First-principles data

[PBEsol] Al2C2HfW3 (space group #156): density = 12.22 g/cm³, mean distance to the nearest neighbour = 2.288 Å, lattice constant a = 3.053 Å, lattice constant c = 13.60 Å, mean distance from the Hf site to its 3 nearest neighbours = 2.207 Å
[PET-OMat-S (machine-learned potential)] L12 Pt3Y: formation energy = -1.01 eV/atom; vs expt.: formation enthalpy -348 kJ/mol, or -0.901 eV per atom (give or take 0.021, by direct synthesis calorimetry)